1. ordered Sr0.75Ca0.25Sn4 [Imm2]: r²SCAN crystal density 6.39 g/cm³, energy above the lowest-energy combination of other phases 68 meV per atom, cohesive energy per atom 3.27 eV per atom, N(EF) 0.52 per eV per atom
2. ordered Ga0.5Al0.5As [P-4m2]: HSE computed electronic band gap 1.99 eV
3. AgCdVO4 [Cm]: r²SCAN volume per atom 13.7 Å³/atom; vs experimental value: AgCdVO4 (Pnma): volume 13.29 Å³/atom (diffraction)
4. Ca3As2P [P-62m]: r2SCAN+rVV10 formation enthalpy -1.29 eV per atom
5. AgVF6 [R-3]: r2SCAN+rVV10 magnetization M 0.00 Bohr magnetons per atom
6. rhombohedral Bi2Te3 [R-3m]: r2SCAN+D4 volume per atom 35.4 Å³/atom; vs experimental value: volume 33.87 Å³/atom (diffraction)
7. ScAgHg2 [Fm-3m]: anisotropic Eliashberg theory in PBEsol critical temperature within the anisotropic Migdal–Eliashberg formalism 0.5 K
8. Y3NiPt [R3]: r²SCAN formation enthalpy -0.70 eV per atom